Simulation summary

strontium cobalt arsenide Sr₂Co₂As₃ [#12] | PBE | unit-cell parameter a: 15.98 Å | b-axis lattice constant: 4.029 Å | lattice parameter c: 11.53 Å | lattice parameter β (conventional cell): 124.2 °
ICl₃ [#2], at 1 GPa | HSE06+D3 | theoretical band gap E_g: 2.75 eV
1T-PtSe2 [P-3m1] | MN12-L | electronic density of states near the Fermi level (within about 0.2 eV): 0.061 states/eV per atom
Sc-Rh-Ga compound ScRh₂Ga [#63] | PBEsol | bulk modulus B_0: 165 GPa
Mg-Pt-Pd-Cu compound Mg₄Pt₂PdCu [#166] | SOGGA11 | V/N: 16.0 Å^3/atom
Fe-Co-Pd compound FeCoPd₆ [#123], -2.25% biaxial strain in the (001) plane | PBEsol+DMFT | largest persistent d-electron local moment in the paramagnet: 3.000 μ_B | largest unscreened (instantaneous) d-shell local moment: 3.115 μ_B
beta-PbO2 [P42/mnm], +3% biaxial strain in the (001) plane | SCAN+rVV10 | V/N: 14.5 Å^3/atom [lab value: unstrained PbO2 (P42/mnm): volume 13.88 Å³/atom (diffraction)]
Ti-Ta-Fe compound TiTa₂Fe₃ [#123] | PBEsol (remark: without LO-TO splitting) | maximum zone-center phonon frequency (no LO-TO splitting): 284 cm-1